Experiment gives ZnSnP2 (I-42d) a bulk modulus of 69.4 GPa (chalcopyrite, 298 K). Within BLYP, chalcopyrite ZnSnP<sub>2</sub> (I-42d, tetragonal) is found to have a bulk modulus of 54 GPa.
In experiments on Ir (Fm-3m), the bulk modulus is 371 GPa (fcc, 298 K, annealed). Ir was studied in HSEsol, where its bulk modulus equals 424 GPa.
Measurements on FeAl (Pm-3m) find a bulk modulus of 138 GPa (298 K, isothermal). Within revPBE+D3, FeAl (Pm-3m) is found to have a bulk modulus of 195 GPa.
As measured, LaRu4Sb12 (Im-3) has a bulk modulus of 98 GPa. skutterudite LaRu<sub>4</sub>Sb<sub>12</sub> was studied in r2SCAN+rVV10, where its bulk modulus equals 108 GPa.
In experiments on SrF2 (Fm-3m), the bulk modulus is 70 GPa (cubic, 293 K, polycrystal average from single-crystal data). cubic SrF2 (Fm-3m) was studied in DFT-r2SCAN, where its bulk modulus equals 74 GPa.
Experimentally, Na2S (Fm-3m) has a bulk modulus of 49.4 GPa (antifluorite, isothermal, literature value used as model input). cubic Na<sub>2</sub>S was studied in PBEsol, Reuss's bound at 300 K, on the crystal relaxed again in that, where its bulk modulus equals 27 GPa.
fluorite-type AuGa<sub>2</sub> was studied in DFT-PBE, where its bulk modulus equals 68 GPa.
As measured, Sc2O3 (Ia-3) has a bulk modulus of 189 GPa (powder, equation of state). C-type Sc<sub>2</sub>O<sub>3</sub> was studied in vdW-DF3-opt2, where its bulk modulus equals 177 GPa.
As measured, RuAl (Pm-3m) has a bulk modulus of 208 GPa (polycrystal, experimental column of Table 8). B2 RuAl (Pm-3m) was studied in r2SCAN+rVV10, where its bulk modulus equals 227 GPa.
Experiment gives MgAl2O4 (Fd-3m) a bulk modulus of 195 GPa (spinel, 298 K). MgAl2O4 spinel (Fd-3m) was studied in RPBE, where its bulk modulus equals 172 GPa.
In experiments on Tl (P63/mmc), the bulk modulus is 35.9 GPa (hcp). Within vdW-DF2, hcp Tl is found to have a bulk modulus of 20 GPa.
As measured, Mg10Si3O14(OH)4 (superhydrous phase B, Pnnm) has a bulk modulus of 132.2 GPa (300 K, Birch-Murnaghan fit, pressure derivative fixed at 5.8, in situ X-ray diffraction). Mg<sub>10</sub>Si<sub>3</sub>O<sub>14</sub>(OH)<sub>4</sub> (Pnn2, orthorhombic) was studied in DFT (LDA), where its bulk modulus equals 158 GPa.
Measurements on TaC (Fm-3m) find a bulk modulus of 330 GPa. cubic TaC was studied in r2SCAN+D3, where its bulk modulus equals 348 GPa.
Within BLYP, Reuss's bound, as under hydrostatic pressure, alpha-BeH<sub>2</sub> (Ibam, orthorhombic) is found to have a bulk modulus of 17 GPa.
Measurements on HfB2O5 (P21/c) find a bulk modulus of 223 GPa (single crystal, synchrotron single-crystal X-ray diffraction in a diamond anvil cell). Within DFT-r2SCAN, HfB2O5 (P21/c) is found to have a bulk modulus of 240 GPa.
In experiments on CaZrO3 (Pnma), the bulk modulus is 154 GPa. Within DFT-PBEsol, orthorhombic CaZrO<sub>3</sub> (Pnma, orthorhombic) is found to have a bulk modulus of 160 GPa.
In the lab, Ti2GaN (P63/mmc) shows a bulk modulus of 189 GPa (hexagonal, fit to compression data up to about 50 GPa). MAX-phase Ti<sub>2</sub>GaN was studied in BEEF-vdW, where its bulk modulus equals 155 GPa.
In the lab, ZnSe (F-43m) shows a bulk modulus of 61.8 GPa. ZnSe was studied in AM05, where its bulk modulus equals 62 GPa.
In experiments on SrCO3 (Pnma), the bulk modulus is 59 GPa (strontianite (aragonite type), single crystal, 298 K, adiabatic, aggregate from single-crystal stiffnesses, Brillouin spectroscopy). Within DFT-PBEsol, aragonite-type SrCO<sub>3</sub> is found to have a bulk modulus of 63 GPa.
Measurements on AlN (P63mc) find a bulk modulus of 200 GPa (polycrystal, ultrasonic). wurtzite AlN (P63mc) was studied in RPBE, where its bulk modulus equals 186 GPa.
γ'-MoC was studied in DFT-HSE06, where its bulk modulus equals 377 GPa.
In experiments on CaIrO3 (Cmcm), the bulk modulus is 181 GPa (single crystal, single-crystal compression to 8 GPa). CaIrO3 (Cmcm) was studied in r2SCAN+rVV10, where its bulk modulus equals 186 GPa.
Measurements on SrGeO3 (Pm-3m) find a bulk modulus of 194 GPa (powder X-ray diffraction in a diamond anvil cell). SrGeO<sub>3</sub> (Pm-3m, cubic) was studied in PBE+D3, where its bulk modulus equals 170 GPa.
Experiment gives Ca(OH)2 (P-3m1) a bulk modulus of 31.6 GPa (single crystal, Brillouin scattering). Ca(OH)<sub>2</sub> (P-3m1, trigonal) was studied in vdW-DF2, where its bulk modulus equals 33 GPa.